DFT results

GaAl3N2P2 (P3m1), +0.75% biaxial strain in the (11-20) plane | HSE12 | calculated lowest direct band-gap energy E_dir 0.249 eV
trigonal ordered Sr0.5Ca0.5AuPb (#164) | OFR2 | E_form -0.62 eV atom⁻¹
monoclinic Pt2NiAg3 (#12) | PET-OMat-S (machine-learned potential) | bulk modulus 150 GPa
tetragonal Hf2RuPdBi2 (#122) | HSE06 hybrid DFT (remark: doubtful: two programs disagree under PBEsol) | calculated VBM–CBM gap 0.69 eV
triclinic N (#2), -1.5% uniaxial strain along [010] | r²SCAN+D3(BJ) (remark: doubtful) | directionally averaged hole effective mass (harmonic mean) 5.241 m_0
tetragonal Na3AsS4 (#121), on the lattice of Ag3AsS4 | evGW@r²SCAN | calculated VBM–CBM gap 5.42 eV
monoclinic Pb2GeCl6 (#12), on the lattice of Pb2GeBr6 | rVV10 | directionally averaged hole effective mass (harmonic mean) 1.936 m_0
tetragonal Ta2Mn (#139) | vdW-DF-cx | N(E) within ~0.2 eV of EF 0.396 states/eV per atom | average vF 6.255 10⁵ m/s | VRH shear modulus G 104.7 GPa | aggregate Young's modulus Y (VRH) 275.6 GPa | elastic stiffness coefficient c11 430.0 GPa | elastic stiffness coefficient c12 149.3 GPa
trigonal Ac2SeTeH2 (#164), on the lattice of Ac2SeTeF2 | r2SCAN meta-GGA | VRH shear modulus G 37.36 GPa | aggregate Young's modulus Y (VRH) 90.41 GPa | elastic stiffness coefficient c11 105.4 GPa | elastic stiffness coefficient c12 27.77 GPa | elastic stiffness coefficient c13 27.22 GPa
monoclinic C10H6O6 (#15), at 6 GPa | DD-PBE0 | calculated lowest direct band-gap energy E_dir 4.010 eV
K2CaSnO4 (P2/m) | HSE06 hybrid DFT | calculated VBM–CBM gap 3.66 eV
tetragonal K2GaH5 (#123) | PET-OMat-S (machine-learned potential) | E_form -0.12 eV atom⁻¹
cubic Mg3Cu3As4 (#215) | PET-OMat-S (machine-learned potential) | VRH shear modulus G 16.90 GPa | aggregate Young's modulus Y (VRH) 46.58 GPa | elastic stiffness coefficient c11 86.48 GPa | elastic stiffness coefficient c12 52.57 GPa | elastic stiffness coefficient c44 16.86 GPa | Poisson's ratio from the Hill-averaged bulk and shear moduli 0.379
orthorhombic SrPd2AsP3 (#44), +1.6% biaxial strain in the (010) plane, other dimensions held | mBEEF | N(E) within ~0.2 eV of EF 0.216 states/eV per atom | strain energy 6.446 meV atom⁻¹ | avg. in-plane stress (+ = tension) 3.205 GPa
NbPt3S8 (P-3m1) | v2-sregTM | N(E) within ~0.4 eV of EF 0.189 states/eV per atom
tetragonal RbLiZnTe2 (#119) | DFT-LDA | lowest q = 0 optical phonon frequency ν_opt (minus sign if imaginary) 69.28 cm-1
VPd2 (Immm) | r²SCAN+SOC | N(E) within ~0.2 eV of EF 0.808 states/eV per atom | average vF 4.116 10⁵ m/s
cubic HfPdCoGa (#216) | HSE06 hybrid DFT | V/N 15.4 Å3/atom
monoclinic In3AsS3 (#8), -2.25% biaxial strain in the (010) plane, other dimensions held | HSE06 hybrid DFT | calculated VBM–CBM gap 1.41 eV
orthorhombic KInS2 (#33) | PET-OMat-S (machine-learned potential) | V/N 29.8 Å3/atom; vs experiment: KInS2 (C2/c): volume 27.91 Å³/atom (diffraction)
wurtzite-stannite Cu2ZnSnS4, at 4 GPa | HSE06 hybrid DFT | calculated lowest direct band-gap energy E_dir 1.534 eV | median photon energy of the optical transitions 6.780 eV
triclinic C22H15Cl2O6P (#1) | rVV10 | a 7.851 Å | b-axis lattice constant 8.221 Å | c 9.448 Å | mass density 1.545 g/cm^3 | mean nearest-neighbour (NN) spacing 1.202 Å; vs experiment: a = 7.971, b = 8.391, c = 9.517 Å (293 K, on the paper's own axes)
IrTeF (P3m1) | r²SCAN+rVV10 | V/N 18.5 Å3/atom
rhombohedral Y3AlO6 (#148), at 9 GPa | HSE06 hybrid DFT | calculated VBM–CBM gap 6.40 eV